Simulation summary

Bi2Ir2O7(100) (Fd-3m) deposited on SnO(001) (P4/nmm)
functional: r2SCAN+rVV10 with HSE06 band edges
remark: this method failed a lab check: a barrier's change between two metals on one substrate
n-type SBH: 0.118 eV
p-type SBH: 0.124 eV

KF(100) (Fm-3m) with a Pd3Sn(100) (Pm-3m) overlayer
functional: r2SCAN+rVV10
minimum atom–atom distance between film and substrate: 2.58 Å
dipole-induced potential shift at the interface: 2.21 eV

BaO2(001) (I4/mmm)/SiC2N4(110) (Pn-3m)
functional: r2SCAN+rVV10 with HSE06 band edges
hole barrier from BaO2 into SiC2N4: 1.80 eV
electron barrier from SiC2N4 into BaO2: 0.0957 eV

Li3TaO4(010) (C2/c)/BaTiO3(100) (P4mm)
functional: r2SCAN+rVV10 with HSE06 band edges
hole barrier from Li3TaO4 into BaTiO3: -0.152 eV
electron barrier from BaTiO3 into Li3TaO4: 2.72 eV

LaOCl/BiOI vdW heterojunction
functional: HSE06 with r2SCAN's spin-orbit shift
calculated band gap of BiOI: 2.01 eV
calculated band gap of LaOCl: 5.90 eV

ML PtS2 contacted by PdBi2
functional: r2SCAN+rVV10
ideal work of separation (unrelaxed): 0.418 J/m2
vertical separation d_z at the interface: 3.17 Å
WF of the contact: 3.82 eV
vacuum-level shift ΔE_vac upon sheet adsorption: 1.09 eV

Fm-3m Co2FeSi(110) on Fd-3m YPt2(110)
functional: r2SCAN+rVV10
work of separation: 3.34 J/m2
minimum atom–atom distance between film and substrate: 2.39 Å
junction contact potential: 0.618 eV

LaPb3(110) (Pm-3m) with a Sn(110) (I41/amd) overlayer, fit 3
functional: r2SCAN+rVV10
work of separation: 1.29 J/m2
minimum atom–atom distance between film and substrate: 3.03 Å
junction contact potential: 1.26 eV

AuI(001) (P42/ncm) with a Cu(110) (Fm-3m) overlayer, fit 2
functional: r2SCAN+rVV10
remark: this method failed a lab check: work of separation
work of separation: 0.668 J/m2

Ba2ZnN2(001) (I4/mmm) with a Ti5Si4(001) (P41212) overlayer
functional: r2SCAN+rVV10
remark: this method failed a lab check: work of separation
work of separation: 2.17 J/m2

rock salt-type LiCl(001)/Cu(001) interface
functional: r2SCAN+rVV10
remark: this method failed a lab check: a work of adhesion's change between two substrates
work of separation: 0.420 J/m2
work of adhesion (capped at twice the metal surface energy): 0.419 J/m2
contact angle: 142 deg

PrNbO4(010) (C2/c) with a GaP(110) (F-43m) overlayer
functional: r2SCAN+rVV10
work of separation: 0.633 J/m2
minimum atom–atom distance between film and substrate: 2.03 Å
dipole-induced potential shift at the interface: 1.05 eV

SrTiO3(100) (Pm-3m) with a NaCl(100) (Fm-3m) overlayer
functional: r2SCAN+rVV10
work of separation: 1.10 J/m2
minimum atom–atom distance between film and substrate: 2.53 Å
dipole-induced potential shift at the interface: 0.293 eV

CdZnTe2(100) (P-4m2) [zincblende (110)] with a K2Se(110) (Fm-3m) overlayer
functional: r2SCAN+rVV10
work of separation: 0.499 J/m2
minimum atom–atom distance between film and substrate: 2.64 Å
dipole-induced potential shift at the interface: -1.84 eV

GaN(111)A (F-43m) with a Si(111) (Fd-3m) overlayer, fit 2
functional: r2SCAN+rVV10
work of separation: 3.62 J/m2
minimum atom–atom distance between film and substrate: 1.71 Å
dipole-induced potential shift at the interface: -1.34 eV

Pm-3m RuAl(100) on Pnnm OsP2(101)
functional: r2SCAN+rVV10
remark: this method failed a lab check: work of separation
work of separation: 5.22 J/m2

TiNb3O6(10-11) (R-3) with a Co2MnSi(110) (Fm-3m) overlayer
functional: r2SCAN+rVV10
remark: this method failed a lab check: work of separation
work of separation: 1.41 J/m2

BaTiO3(110) (P4mm) with a RbErO2(10-11) (R-3m) overlayer
functional: r2SCAN+rVV10
work of separation: 1.13 J/m2
minimum atom–atom distance between film and substrate: 1.87 Å
dipole-induced potential shift at the interface: -3.54 eV

BaO2(001) (I4/mmm) with a SrO(100) (Fm-3m) overlayer
functional: r2SCAN+rVV10
work of separation: 1.16 J/m2
minimum atom–atom distance between film and substrate: 2.37 Å
dipole-induced potential shift at the interface: -0.657 eV

Rb2SnCl6(111) (Fm-3m) with an InSe(0001) (P-6m2) overlayer
functional: r2SCAN+rVV10
work of separation: 0.212 J/m2
minimum atom–atom distance between film and substrate: 3.51 Å
dipole-induced potential shift at the interface: 0.209 eV

TlLaF4 [P4/mmm]
functional: DFT-r2SCAN
modulus of rigidity: 25 GPa
Young's modulus: 66 GPa

PdP2O6(010) (Pmna) with a PrOCl(001) (P4/nmm) overlayer
functional: r2SCAN+rVV10
minimum atom–atom distance between film and substrate: 2.57 Å

SrTiO3(100) (Pm-3m)/LiCoO2(10-14) (R-3m)
functional: r2SCAN+rVV10 with HSE06 band edges
hole barrier from SrTiO3 into LiCoO2: -0.710 eV
electron barrier from LiCoO2 into SrTiO3: -1.63 eV

a-SiO2/(Rb,Y)O_x/a-HfO2 (Rb:Y = 50:50 in the interlayer)
functional: DFT-r2SCAN
remark: a learned potential made the glass
threshold-voltage change (ΔV_TH): -1.33 V
added thickness: 2.72 Å
relative energy per cation (crystalline oxide = 0): -0.952 eV

Mg(10-10) (P63/mmc) deposited on GeTe(11-20) (R3m)
functional: r2SCAN+rVV10 with HSE06 band edges
remark: this method failed a lab check: a barrier's change between two metals on one substrate
n-type SBH: 0.477 eV

Sr3P2O8(0001) (R-3m) with a VIr3(111) (Pm-3m) overlayer
functional: r2SCAN+rVV10
remark: this method failed a lab check: work of separation
work of separation: 0.723 J/m2

Pnma InSbS3(001) on I4/mmm Sr3Ti2O7(001)
functional: r2SCAN+rVV10 with HSE06 band edges
hole barrier from InSbS3 into Sr3Ti2O7: 1.05 eV
electron barrier from Sr3Ti2O7 into InSbS3: -0.253 eV

TlBiTe2(0001) (R-3m) with a Fe(110) (Im-3m) overlayer
functional: r2SCAN+rVV10
remark: this method failed a lab check: work of separation
work of separation: 1.54 J/m2

R3m MoS2(0001) on F-43m InP(111)B
functional: r2SCAN+rVV10 with HSE06 band edges
hole barrier from MoS2 into InP: -0.842 eV
electron barrier from InP into MoS2: -0.813 eV

calcite-type AlBO3 [R-3c]
functional: DFT-r2SCAN
compression modulus: 227 GPa
experiment: bulk modulus 207.2 GPa (synchrotron powder XRD in a diamond anvil cell at room temperature)

Fm-3m NdTe(100) on Fm-3m Rh2P(100)
functional: r2SCAN+rVV10
work of separation: 2.56 J/m2
minimum atom–atom distance between film and substrate: 2.52 Å
junction contact potential: -1.14 eV

Sr4P2O(001) (I4/mmm)/Lu2O3(100) (Ia-3)
functional: r2SCAN+rVV10 with HSE06 band edges
hole barrier from Sr4P2O into Lu2O3: 3.93 eV
electron barrier from Lu2O3 into Sr4P2O: 0.121 eV